First-principles data

* FeNi3 (I4/mmm): SevenNet-l3i5 (machine-learned potential) volume 11.0 Å³/atom; vs experiment: FeNi3 (Pm-3m): volume 11.14 Å³/atom (diffraction)
* C₁₀H₁₂Br₂CuN₄O₂ (P-1): r2SCAN+D3(BJ) volume 10.5 Å³/atom; vs experiment: volume 10.84 Å³/atom (123 K, diffraction)
* Bi₄SnS₇ (Cm): r2SCAN meta-GGA volume 26.4 Å³/atom
* Lu₅Se₄O (I4/mmm): r2SCAN meta-GGA volume 20.7 Å³/atom
* Si3Se4 (C2/m): PET-OMAD-S (machine-learned potential) volume 20.2 Å³/atom
* Ni₂La₃S₆ (I4/mmm): vdW-DF3-opt2 volume 21.5 Å³/atom
* CoVGe₂ (P4/nmm): HISS volume 13.1 Å³/atom
* PbTiScN (P-6m2): MACE-MPA-0 (machine-learned potential) volume 16.5 Å³/atom
* Ga₃Sc₄Ge (Pmm2): DFT (PBEsol) volume 19.3 Å³/atom
* ZrZnCu₂SSe₃ (P1): DFT (PBEsol) volume 21.7 Å³/atom
* Ru₃Ge₄ (R-3m): DFT (PBEsol) volume 15.9 Å³/atom
* AuScP₂Se₆ (P-31c): MACE-MPA-0+D3(BJ) (machine-learned potential) volume 23.2 Å³/atom
* Sn₂NiPd₉ (P4/mmm): DFT (PBEsol) volume 15.0 Å³/atom
* PtPd₂Yb (P4/mmm), ε_biax = +0.8% in the (001) plane: LDA+SOC volume 16.0 Å³/atom
* MnPdCoFe₃ (P3m1), P = 20 GPa: r2SCAN meta-GGA volume 11.5 Å³/atom
* Zr3Ni3Ge2Si (P-62m): r2SCAN+rVV10 volume 15.2 Å³/atom
* C₁₆H₁₀HgN₄S₄ (C2), ε_biax = -0.8% in the (001) plane: r2SCAN+D3(BJ) volume 12.1 Å³/atom; vs experiment: unstrained C16H10HgN4S4 (C2): volume 12.51 Å³/atom (105 K, diffraction)
* CoZr₂Si₂ (C2/m), +0.75% axial strain in the [001] direction: r2SCAN meta-GGA volume 16.0 Å³/atom
* RhUP₂ (P4/nmm): PET-OMat-S (machine-learned potential) volume 16.7 Å³/atom
* ordered Zr₀.₂₅Ti₀.₇₅O₂ (Pm), -2.4% axial strain in the [010] direction: rigid-ion Morse (force field) volume 11.9 Å³/atom
* Li2CdSiS2Se2 (Cc), +1.5% biaxial strain in the (001) plane: CHGNet 0.3.0 (machine-learned potential) volume 23.5 Å³/atom
* WCeO₄ (C2/c): CHGNet 0.3.0 (machine-learned potential) volume 13.4 Å³/atom
* PdCo₂Pt (P3m1): r2SCAN meta-GGA volume 13.3 Å³/atom
* Ru₆Ir (R-3m): r2SCAN+rVV10 volume 13.5 Å³/atom
* alpha-SnWO₄: r2SCAN meta-GGA volume 13.8 Å³/atom; vs experiment: volume 13.65 Å³/atom (diffraction)
* C₁₉H₁₄F₆N₂ (P-1), P = 1.5 GPa: PET-MAD-S 1.6+D3(BJ) (machine-learned potential) volume 9.1 Å³/atom; vs experiment: C19H14F6N2 (P-1) at ambient pressure: volume 10.38 Å³/atom (90 K, diffraction)
* iron trigallide (FeGa₃) (P4₂/mnm): HSE06 hybrid DFT volume 15.5 Å³/atom; vs experiment: volume 16.12 Å³/atom (diffraction)
* Al₁₂W₂NbTi (Pmmm): r2SCAN meta-GGA volume 15.2 Å³/atom
* RuV₇ (I4/mmm), -1.5% axial strain in the [001] direction: DFT (PBEsol) volume 12.8 Å³/atom
* VNa₂CsO₄ (I-42m): HSE06 hybrid DFT volume 17.0 Å³/atom
* CCl3F3Ge (C2/m), +1% uniaxial strain along [100]: HSE06+D3 volume 23.0 Å³/atom
* HfPo (P6₃/mmc): rev-vdW-DF2 volume 26.2 Å³/atom; vs experiment: volume 23.95 Å³/atom (diffraction)